DFT results

Within r2SCAN, a HfPtGe2(100) slab (Pmn2_1) (7.6 Å thick) is found to have a density of electronic states g(E) within roughly 0.2 eV on either side of the Fermi level of 0.486 states/eV per atom. In experiments on bulk InN (wurtzite, P63mc), the band gap is 0.67 eV (300 K). Within HSE06, a wurtzite InN(10-10) slab (12.3 Å thick) is found to have a calculated VBM–CBM gap of 0.9 eV. In the lab, TiO2 (P42/mnm) shows an ionisation energy of 7.36 eV (single crystal, (001) face, photoelectron spectroscopy). a baddeleyite-type TiO2(001) slab (7.5 Å thick) was studied in PBE, where its ionization energy equals 7.6 eV. Within r²SCAN+D3(BJ)-ATM+SOC, a sheet of TaSnS2Se2 (Pm) (1 layer) (remark: doubtful: it includes the strain energy of another functional's geometry) is found to have a formation energy per atom of -0.7 eV/atom. MoSeTe (R3m) was studied in PBE+D3(BJ) (remark: without LO-TO splitting), where its highest-frequency Γ mode without LO–TO splitting equals 317 cm-1. Within PBE, a Pt2GeSi(100) slab (Pmn2_1) (3.7 Å thick) is found to have a ⟨dNN⟩ of 2.458 angstrom, a separation of the film's two opposite outermost atomic planes of 2.995 angstrom and a minimum nearest-neighbour distance of 2.417 angstrom. In5As4Sb (Cm) was studied in LDA, where its calculated HOMO-LUMO energy gap ΔEHL equals 0.000 eV. Within PBEsol+D3(BJ), an InGa2P2As(010) slab (Imm2) (6.0 Å thick) is found to have a calculated VBM–CBM gap of 0.0 eV. B substituting for C in TaNbC2 (R-3m) (1 in 14) was studied in PBEsol, where its substitution energy equals 0.0 eV. HfTa2C3 (I4/mmm) was studied in rev-vdW-DF2, where its density of electronic states g(E) within roughly 0.2 eV on either side of the Fermi level equals 0.284 states/eV per atom. Within PBE+D3(BJ), NbMoO4 (P1) is found to have a V/N of 12 A^3/atom. Within PBEsol, Hf3TiC2N2 (P4mm) is found to have a density of electronic states g(E) within roughly 0.4 eV on either side of the Fermi level of 0.234 states/eV per atom. Within r²SCAN+rVV10, HfZrSe4 (C2/m) is found to have a calculated direct gap Eg,dir of 0.669 eV. a C38-type MnAlGe(100) slab (3.8 Å thick) was studied in PBEsol, where its density of electronic states g(E) within roughly 0.2 eV on either side of the Fermi level equals 0.854 states/eV per atom, its spin polarization near the Fermi level equals -31.14 % and its maximum local spin moment equals 2.753 Bohr magnetons. Within PBEsol, a ScAlO3(100) slab (C2/m) (12.5 Å thick) is found to have a calculated VBM–CBM gap of 4.1 eV. WMoGeSi3 (P4mm) was studied in PBE, where its length of lattice vector a equals 3.253 angstrom and its length of lattice vector c equals 7.981 angstrom. Within PBEsol, a PtNiGeSi(010) slab (P2_1/m) (7.1 Å thick) is found to have a ⟨dNN⟩ of 2.308 angstrom, a separation of the film's two opposite outermost atomic planes of 5.645 angstrom and a minimum nearest-neighbour distance of 2.237 angstrom. Within PBE, a neutral Zn vacancy in Mg5Zn2O7 (P-1) (28-atom cell) is found to have a net μ_spin per cell of 2 Bohr magnetons and a maximum local spin moment of 0.263 Bohr magnetons. Within rVV10, GeSb2Se2Te2 (R3m) is found to have a calculated VBM–CBM gap of 0.2 eV. a TiNbRuAl2(110) slab (I4mm) (4.3 Å thick) was studied in r2SCAN, where its density of electronic states g(E) within roughly 0.2 eV on either side of the Fermi level equals 0.529 states/eV per atom. A P-for-C substitution (site 1 of 3) in Nb2CN (Pm) (substituted fraction x = 1/6) was studied in PBEsol, where its length of lattice vector a equals 4.459 angstrom, its unit cell dimension b equals 4.495 angstrom, its length of lattice vector c equals 7.072 angstrom, its average distance from the dopant site to its 6 nearest neighbors equals 2.413 angstrom and its atomic volume change ΔΩ/Ω0 equals 4.241 %. Within MACE-MPA-0 (machine-learned potential), a Hf2CN(010) slab (Pmmn) (4.5 Å thick) is found to have a surface energy σ of 1.8 J/m². Within PET-OMAD-S (machine-learned potential), In2AlAs2Sb (P3m1) is found to have a min. optical phonon freq. at Γ (imag. as negative) of 36.14 cm-1. Al substituting for Si in NiSi (Pmmn) (6.25% Al) was studied in PBEsol, where its density of electronic states g(E) within roughly 0.4 eV on either side of the Fermi level equals 0.250 states/eV per atom. Within MACE-MPA-0 (machine-learned potential), HgZrS3 (R-3c) is found to have an elastic stiffness coefficient c44 of 23.57 GPa, a Poisson's ratio νH in the Hill approximation of 0.348, a longitudinal wave speed cL in a polycrystal of 4.404 km s⁻¹, a transverse acoustic velocity vT in polycrystalline form of 2.128 km s⁻¹ and a Debye temperature derived from elastic moduli of 248.8 K. GeSnSi2O8 (Pmmm) was studied in LAK (remark: doubtful: it includes the strain energy of another functional's geometry), where its mixing energy relative to GeSi3O8 and GeSn3O8 in the Pmmm structure equals 129.7 meV atom⁻¹. Within PET-OMAD-S (machine-learned potential), a C16 Zr2Ni(101) slab (I4/mcm) (6.1 Å thick) is found to have a surface energy σ of 1.8 J/m². Within MACE-MPA-0 (machine-learned potential), CoPdNi2 (C2/m) is found to have a formation energy per atom of 0.1 eV/atom. An Al-for-Ni substitution in PtNi2 (P-3m1) (dopant: Al, 25%) was studied in PBEsol, where its length of lattice vector a equals 2.695 angstrom, its length of lattice vector c equals 6.072 angstrom, its average distance from the dopant site to its 12 nearest neighbors equals 2.598 angstrom and its atomic volume change ΔΩ/Ω0 equals 3.616 %. In the lab, Ir (Fm-3m) shows a volume of 14.15 Å³/atom (diffraction). fcc Ir was studied in PBE, where its V/N equals 14 A^3/atom. a GaAlAs2(11-20) slab (P3m1) (4.0 Å thick) was studied in HSE06@PBE, where its calculated direct gap Eg,dir equals 2.617 eV. BaHfTe3 (Pnma) was studied in PBE (remark: doubtful: it includes the strain energy of another functional's geometry), where its formation energy per atom equals -1.1 eV/atom.